Simulation summary

1. Mo2Ni3Ag3 (Pm): DFT-PBE mean atomic volume 14.7 Å^3/atom
2. Ti4Mo4C5 (Cm), -1% (010) biaxial strain: DFT-r2SCAN mean atomic volume 11.9 Å^3/atom
3. Mo3ReS8 (P-6m2), +3% (0001) biaxial strain: PBE+D3(BJ) mean atomic volume 18.0 Å^3/atom
4. MgZnSiO4 (Imma): DFT-PBEsol mean atomic volume 9.9 Å^3/atom
5. monoclinic tungstia (P2_1/c), uniaxially strained by -0.8% along [100]: DFT-PBE mean atomic volume 14.3 Å^3/atom [measured: unstrained WO3 (P21/c): volume = 13.24 Å³/atom (diffraction)]
6. PbSnO2 (Cmc2_1): DFT (LDA) mean atomic volume 16.9 Å^3/atom
7. Zn4S3Se (P3m1): Stillinger-Weber (force field) mean atomic volume 20.6 Å^3/atom
8. TiPtSi (F-43m), -1% uniaxial strain along [001]: RPBE mean atomic volume 17.3 Å^3/atom
9. elemental tantalum (Im-3m): optB86b-vdW mean atomic volume 18.0 Å^3/atom [measured: volume = 18.01 Å³/atom (diffraction)]
10. yttrium orthotantalate (P-4m2), at 5 gigapascals: DFT-PBE mean atomic volume 11.4 Å^3/atom [measured: YTaO4 (P2/c) at ambient pressure: volume = 12.25 Å³/atom (diffraction)]
11. TiCrSi4 (P2): DFT-PBE mean atomic volume 13.0 Å^3/atom
12. BiSbS3 (C2), +1.2% biaxial strain in the (100) plane: DFT-PBE mean atomic volume 29.3 Å^3/atom